First-principles data

According to r2SCAN+U, Ba2MnTeO6 (Fm-3m) has a maximum magnetic moment on an individual atom of 4.22 μ_B, a magnetization of 0.00 T and a ferromagnetic stabilization energy relative to the lowest competing magnetic order of -31 meV per magnetic atom. As measured, Ba2MnTeO6 (Fm-3m) has an ordered moment of 4.34 μB (for Mn, 2.1 K, neutron powder diffraction).

At the r2SCAN+rVV10 level, Y6C2I7 (C2/m) shows a maximum magnetic moment on an individual atom of 0.06 μ_B, a magnetization of 0.02 T and a spin polarization ratio at the Fermi energy (absolute value) of 4 %.

According to r2SCAN, monoclinic CrH(NH2)2 (#15) has a maximum magnetic moment on an individual atom of 2.11 μ_B, a magnetization of 0.00 T and a ferromagnetic stabilization energy relative to the lowest competing magnetic order of -116 meV per magnetic atom.

According to r2SCAN, monoclinic Ca2Co3Fe2O10 (#5) has a maximum magnetic moment on an individual atom of 3.80 μ_B, a magnetization of 0.18 T and a ferromagnetic stabilization energy relative to the lowest competing magnetic order of -18 meV per magnetic atom.